First-principles data

When TaNbSe (P4mm) (P4mm ordering, 54% unlike pairs) is calculated with r²SCAN+D3(BJ), the DOS within ~0.4 eV of EF is 0.539 states/eV per atom.
When Pd8Sn3Pb (Pm) is calculated with TASK, the DOS within ~0.4 eV of EF is 0.336 states/eV per atom.
When Fe2Co9Pd (P3m1) is calculated with LDA, the DOS within ~0.4 eV of EF is 1.289 states/eV per atom, the spin polarisation near the Fermi level is -18.89 % and the largest single-site spin moment (m_max) is 2.528 Bohr magnetons.
We ran r2SCAN on Sr3RuFe2O9 (P-3m1) (+1% biaxial (11-20) strain at constant perpendicular cell length) and found that its DOS within ~0.4 eV of EF is 0.183 states/eV per atom, its spin polarisation near the Fermi level is 18.00 %, its largest single-site spin moment (m_max) is 3.673 Bohr magnetons, its E(ε) − E(0) is 2.002 meV/atom and its mean in-plane stress (negative in compression) is 3.315 GPa.
We ran HSE06 on UCo2Ni2In (Pm) and found that its DOS within ~0.4 eV of EF is 0.483 states/eV per atom.
We ran PBEsol on Ru5NiSi6 (C2/m) (-2% uniaxial strain along [010]) and found that its DOS within ~0.4 eV of EF is 0.433 states/eV per atom, its E(ε) − E(0) is 3.242 meV/atom and its uniaxial tensile stress (negative in compression) is -3.938 GPa.
When Pt5PdCo6 (Immm) ((001) plane strained biaxially by +0.8%) is calculated with PBEsol, the DOS within ~0.4 eV of EF is 1.175 states/eV per atom, the spin polarisation near the Fermi level is -58.11 %, the largest single-site spin moment (m_max) is 1.891 Bohr magnetons and the mean in-plane stress (negative in compression) is 2.469 GPa.
We ran PBEsol on TiNiAl6 (C2) ([100] axis strained uniaxially by -1.6%) and found that its DOS within ~0.4 eV of EF is 0.407 states/eV per atom, its E(ε) − E(0) is 1.903 meV/atom and its uniaxial tensile stress (negative in compression) is -2.688 GPa.
We ran r2SCAN on Ir6LiAl5 (Cmmm) (+1.5% axial strain along [001] at fixed cross-section) and found that its DOS within ~0.4 eV of EF is 0.186 states/eV per atom and its uniaxial tensile stress (negative in compression) is 5.910 GPa.
We ran r2SCAN on Ta3In2S6 (R32) (remark: doubtful: this method may have relaxed the cell to another structure than the given one) and found that its DOS within ~0.4 eV of EF is 0.253 states/eV per atom.
When Au9In4 (P-43m) (+1.5% biaxial strain in the (001) plane) is calculated with r²SCAN+SOC, the DOS within ~0.4 eV of EF is 0.229 states/eV per atom.
We ran PBEsol on Ba6NiCu (P-31c) and found that its DOS within ~0.4 eV of EF is 0.954 states/eV per atom, its polycrystalline shear modulus in the Voigt-Reuss-Hill approximation is 8.10 GPa, its Hill Young's modulus EH is 20.11 GPa, its elastic constant C11 is 23.77 GPa, its elastic constant C12 is 7.66 GPa and its elastic constant C13 is 6.59 GPa.
When Y3Cd2Al7 (R-3m) is calculated with LDA, the DOS within ~0.4 eV of EF is 0.373 states/eV per atom.
We ran WC on FeAu (R-3m) (spin-unpolarized) and found that its DOS within ~0.4 eV of EF is 2.056 states/eV per atom.
When Zn3Mn3Se2Te4 (P3m1) is calculated with vdW-DF, the DOS within ~0.4 eV of EF is 0.469 states/eV per atom, the spin polarisation near the Fermi level is -78.80 % and the largest single-site spin moment (m_max) is 4.643 Bohr magnetons.
When BaPdRhGe2 (F222) (ordered I-4m2 structure) is calculated with v2-sregTM, the DOS within ~0.4 eV of EF is 0.593 states/eV per atom.
When Ta2Co3NiSi6 (R3m) is calculated with mBEEF, the DOS within ~0.4 eV of EF is 0.340 states/eV per atom.
We ran r²SCAN+D3(BJ) on VPt3Se4Te4 (P3m1) (no spin) and found that its DOS within ~0.4 eV of EF is 0.461 states/eV per atom and its energy relative to the ferromagnetically initialized configuration is 421.4 meV per V atom.
We ran PBEsol on SrLi6Zn4 (P-6m2) (constrained to the SrMg6Zn4 lattice) and found that its DOS within ~0.4 eV of EF is 0.501 states/eV per atom, its polycrystalline shear modulus in the Voigt-Reuss-Hill approximation is 8.20 GPa, its Hill Young's modulus EH is 21.29 GPa, its elastic constant C11 is 28.29 GPa, its elastic constant C12 is 8.44 GPa and its elastic constant C13 is 15.83 GPa.
When Si3GeSn2 (P3m1) ((0001) plane strained biaxially by -3%) is calculated with vdW-DF-cx, the DOS within ~0.4 eV of EF is 0.188 states/eV per atom.
We ran vdW-DF-cx on In8N4P2SbAs (Cm) and found that its DOS within ~0.4 eV of EF is 0.129 states/eV per atom.
When L10 PtFe (P4/mmm) (-0.8% biaxial strain in the (001) plane) is calculated with PBEsol (remark: not the ground state), the DOS within ~0.4 eV of EF is 1.104 states/eV per atom, the largest single-site spin moment (m_max) is 2.866 Bohr magnetons, the E(ε) − E(0) is 2.131 meV/atom and the mean in-plane stress (negative in compression) is -2.749 GPa. Experiment gives PtFe (P4/mmm) an ordered moment of 2.8 μB (for Fe, by neutron diffraction, on a bulk sample).
When Ga3B5N6As2 (Pmm2) is calculated with r²SCAN+D3(BJ), the DOS within ~0.4 eV of EF is 0.203 states/eV per atom.
When BaCaSi4 (P6/mmm) is calculated with r2SCAN, the DOS within ~0.4 eV of EF is 0.473 states/eV per atom.
We ran PBEsol on TiCo6Pt5 (Cmmm) (constrained to the TiCo6Al5 lattice) and found that its DOS within ~0.4 eV of EF is 1.444 states/eV per atom, its spin polarisation near the Fermi level is -52.18 % and its largest single-site spin moment (m_max) is 1.447 Bohr magnetons.
When Ga4In4As6BiSb (Pm) is calculated with PBEsol, the DOS within ~0.4 eV of EF is 0.109 states/eV per atom.
When NbNi5Mo6 (Immm) is calculated with r2SCAN, the DOS within ~0.4 eV of EF is 1.137 states/eV per atom.
We ran mBEEF on Co3Al2Si (P4/mmm) (spin-polarized, FM) and found that its DOS within ~0.4 eV of EF is 0.304 states/eV per atom, its spin polarisation near the Fermi level is 53.21 % and its largest single-site spin moment (m_max) is 0.679 Bohr magnetons.
We ran HSE06 on Sc3IrGaAl2SnGe (Ima2) and found that its DOS within ~0.4 eV of EF is 0.240 states/eV per atom.
When GeSi4C2 (R3m) ((0001) plane strained biaxially by +1%) is calculated with PBEsol, the DOS within ~0.4 eV of EF is 0.198 states/eV per atom, the E(ε) − E(0) is 0.888 meV/atom and the mean in-plane stress (negative in compression) is 1.306 GPa.
When Ti8Fe3Ag (P4/mmm) is calculated with r2SCAN, the DOS within ~0.4 eV of EF is 0.881 states/eV per atom, the polycrystalline shear modulus in the Voigt-Reuss-Hill approximation is 72.94 GPa, the Hill Young's modulus EH is 187.7 GPa, the elastic constant C11 is 290.9 GPa, the elastic constant C12 is 67.67 GPa and the elastic constant C13 is 97.39 GPa.
When MoCoGe (Pnma) (external pressure of 4 GPa) is calculated with optB88-vdW, the DOS within ~0.4 eV of EF is 0.895 states/eV per atom.